MACE-MPA-0 (machine-learned potential) run on Ta3VN5 [Cm, no. 8] finished: volume = 10.9 Å³ per atom
AM05 run on Y5Ti3N8 [R-3m, no. 166], under uniaxial strain of -1.6% in the [1-100] direction finished: N(E) within ~0.4 eV of EF = 0.276 states/eV per atom
PBEsol run on Cd2Zn5S7 [R3m, no. 160] finished: CBM effective mass = 0.16 m_0
PBEsol run on Cu4P2O9 [Pnma, no. 62] (remark: doubtful) finished: volume = 11.3 Å³ per atom; vs experimental value: Cu4P2O9 (P-1): volume 11.25 Å³/atom (diffraction)
PBEsol run on Cd7ZnSeTe7 [R3m, no. 160], +2% isotropic strain within the (0001) plane finished: volume = 33.5 Å³ per atom
PBEsol run on Mo4CoRh [F-43m, no. 216] (remark: without LO-TO splitting) finished: highest optical phonon frequency at Γ = 337 cm-1
PET-OMat-S (machine-learned potential) run on FeRh2Ga [P4/mmm, no. 123] finished: bulk elastic modulus = 180 GPa
SCAN run on C10H10O4S2 [P-1, no. 2], at 8 GPa finished: mh* (harmonic average over directions) = 1.012 m_0